Calculated properties

Q: What does DFT (r2SCAN) give for Sc4PtIr3 (I4/mmm)?
A: The basal-plane ρ_e-ph at 300 K is 12.74 μΩ·cm, the phonon-limited resistivity along the c axis at 300 K is 3.664 μΩ·cm, the EPC constant λ is 0.169 and the electron mean free path λ (300 K) is 21.49 nm.

Task: estimate the DFT (r2SCAN) result for tetragonal YCu₄Ga₂ (#139).
Answer: basal-plane ρ_e-ph at 300 K 17.30 μΩ·cm, phonon-limited resistivity along the c axis at 300 K 17.54 μΩ·cm, EPC constant λ 0.355 and electron mean free path λ (300 K) 8.702 nm

Task: estimate the DFT (r2SCAN) result for Mg2TiGa (P4/mmm).
Answer: basal-plane ρ_e-ph at 300 K 17.96 μΩ·cm, phonon-limited resistivity along the c axis at 300 K 22.10 μΩ·cm, EPC constant λ 0.191 and electron mean free path λ (300 K) 9.174 nm

Q: What does DFT (r2SCAN) give for SrSi2 (P63mc) (remark: doubtful)?
A: The basal-plane ρ_e-ph at 300 K is 31.77 μΩ·cm, the phonon-limited resistivity along the c axis at 300 K is 29.80 μΩ·cm, the EPC constant λ is 0.126 and the electron mean free path λ (300 K) is 24.71 nm.

Q: What does DFT (r2SCAN) give for D019 MoIr₃?
A: The basal-plane ρ_e-ph at 300 K is 15.00 μΩ·cm, the phonon-limited resistivity along the c axis at 300 K is 14.50 μΩ·cm, the EPC constant λ is 0.405 and the electron mean free path λ (300 K) is 7.312 nm.

Q: What does DFT (r2SCAN) give for hexagonal Nb₂RuAl₃ (#194)?
A: The basal-plane ρ_e-ph at 300 K is 53.35 μΩ·cm, the phonon-limited resistivity along the c axis at 300 K is 37.27 μΩ·cm, the EPC constant λ is 0.461 and the electron mean free path λ (300 K) is 3.586 nm.

Task: estimate the DFT (r2SCAN) result for Rh4TiAl5 (P4/mmm) (on the lattice of Rh4CuAl5).
Answer: basal-plane ρ_e-ph at 300 K 13.14 μΩ·cm, phonon-limited resistivity along the c axis at 300 K 20.10 μΩ·cm, EPC constant λ 0.177 and electron mean free path λ (300 K) 19.83 nm

Q: What does DFT (r2SCAN) give for tetragonal Hf₂Pd₃Ag (#99)?
A: The basal-plane ρ_e-ph at 300 K is 7.965 μΩ·cm, the phonon-limited resistivity along the c axis at 300 K is 12.39 μΩ·cm, the EPC constant λ is 0.135 and the electron mean free path λ (300 K) is 20.82 nm.

Q: What does DFT (r2SCAN) give for tetragonal Ti₃BC₃ (#123)?
A: The basal-plane ρ_e-ph at 300 K is 25.08 μΩ·cm, the phonon-limited resistivity along the c axis at 300 K is 57.76 μΩ·cm, the EPC constant λ is 0.564 and the electron mean free path λ (300 K) is 6.939 nm.

Q: What does DFT (r2SCAN) give for cubic ZrNi₄Ag (#216) (+1.2% biaxial strain parallel to (001))?
A: The basal-plane ρ_e-ph at 300 K is 13.11 μΩ·cm, the phonon-limited resistivity along the c axis at 300 K is 12.54 μΩ·cm, the EPC constant λ is 0.141 and the electron mean free path λ (300 K) is 10.03 nm.

Task: estimate the DFT (r2SCAN) result for hexagonal MgAg₃ (#194).
Answer: basal-plane ρ_e-ph at 300 K 3.800 μΩ·cm, phonon-limited resistivity along the c axis at 300 K 2.901 μΩ·cm, EPC constant λ 0.193 and electron mean free path λ (300 K) 30.59 nm

Task: estimate the DFT (PBEsol) result for tetragonal TaV (#123) (3/3 superlattice).
Answer: basal-plane ρ_e-ph at 300 K 24.22 μΩ·cm, phonon-limited resistivity along the c axis at 300 K 38.99 μΩ·cm, EPC constant λ 1.232 and electron mean free path λ (300 K) 2.007 nm
In the lab, Ta0.5V0.5 (alloy, Im-3m) shows an electron–phonon coupling constant of 0.558 (by McMillan's formula, McMillan formula).

Q: What does DFT (r2SCAN) give for hexagonal Sr₂Zn₂GeSn (#187) (fixed Ba₂Zn₂GeSn cell) (remark: doubtful)?
A: The basal-plane ρ_e-ph at 300 K is 81.61 μΩ·cm, the phonon-limited resistivity along the c axis at 300 K is 310.9 μΩ·cm, the EPC constant λ is 0.324 and the electron mean free path λ (300 K) is 5.516 nm.

Task: estimate the DFT (r2SCAN) result for tetragonal Y₃Cu (#123).
Answer: basal-plane ρ_e-ph at 300 K 72.34 μΩ·cm, phonon-limited resistivity along the c axis at 300 K 225.8 μΩ·cm, EPC constant λ 0.894 and electron mean free path λ (300 K) 1.704 nm

Task: estimate the DFT (r2SCAN) result for TiMo₂AlC₂ MAX phase.
Answer: basal-plane ρ_e-ph at 300 K 44.54 μΩ·cm, phonon-limited resistivity along the c axis at 300 K 102.0 μΩ·cm, EPC constant λ 0.581 and electron mean free path λ (300 K) 3.167 nm

Task: estimate the DFT (r2SCAN) result for rhombohedral BaAg₂Al (#166).
Answer: basal-plane ρ_e-ph at 300 K 13.62 μΩ·cm, phonon-limited resistivity along the c axis at 300 K 149.6 μΩ·cm, EPC constant λ 0.454 and electron mean free path λ (300 K) 7.886 nm

Q: What does DFT (PBEsol) give for tetragonal VCuAl₂ (#123) (fixed VPtAl₂ cell)?
A: The basal-plane ρ_e-ph at 300 K is 12.57 μΩ·cm, the phonon-limited resistivity along the c axis at 300 K is 9.812 μΩ·cm, the EPC constant λ is 0.142 and the electron mean free path λ (300 K) is 15.88 nm.

Task: estimate the DFT (r2SCAN) result for tetragonal HfTiPdCu (#99).
Answer: basal-plane ρ_e-ph at 300 K 19.81 μΩ·cm, phonon-limited resistivity along the c axis at 300 K 23.05 μΩ·cm, EPC constant λ 0.339 and electron mean free path λ (300 K) 6.679 nm

Q: What does DFT (r2SCAN) give for Nb3In (P4/mmm)?
A: The basal-plane ρ_e-ph at 300 K is 24.97 μΩ·cm, the phonon-limited resistivity along the c axis at 300 K is 45.70 μΩ·cm, the EPC constant λ is 0.376 and the electron mean free path λ (300 K) is 5.760 nm.

Q: What does DFT (r2SCAN) give for tetragonal Mg₄ZnCu₃ (#123)?
A: The basal-plane ρ_e-ph at 300 K is 5.408 μΩ·cm, the phonon-limited resistivity along the c axis at 300 K is 5.569 μΩ·cm, the EPC constant λ is 0.318 and the electron mean free path λ (300 K) is 17.97 nm.

Q: What does DFT (r2SCAN) give for trigonal LaAl₂C₂ (#164)?
A: The basal-plane ρ_e-ph at 300 K is 17.64 μΩ·cm, the phonon-limited resistivity along the c axis at 300 K is 241.0 μΩ·cm, the EPC constant λ is 0.447 and the electron mean free path λ (300 K) is 6.949 nm.

Task: estimate the DFT (PBEsol) result for tetragonal La₃SnC (#107).
Answer: basal-plane ρ_e-ph at 300 K 110.0 μΩ·cm, phonon-limited resistivity along the c axis at 300 K 142.8 μΩ·cm, EPC constant λ 0.901 and electron mean free path λ (300 K) 1.908 nm

Q: What does DFT (r2SCAN) give for tetragonal TiHfNiAu (#99)?
A: The basal-plane ρ_e-ph at 300 K is 18.04 μΩ·cm, the phonon-limited resistivity along the c axis at 300 K is 28.83 μΩ·cm, the EPC constant λ is 0.285 and the electron mean free path λ (300 K) is 6.696 nm.

Task: estimate the DFT (PBEsol) result for Mo2GaC MAX phase (P63/mmc).
Answer: basal-plane ρ_e-ph at 300 K 20.52 μΩ·cm, phonon-limited resistivity along the c axis at 300 K 56.70 μΩ·cm, EPC constant λ 0.719 and electron mean free path λ (300 K) 3.775 nm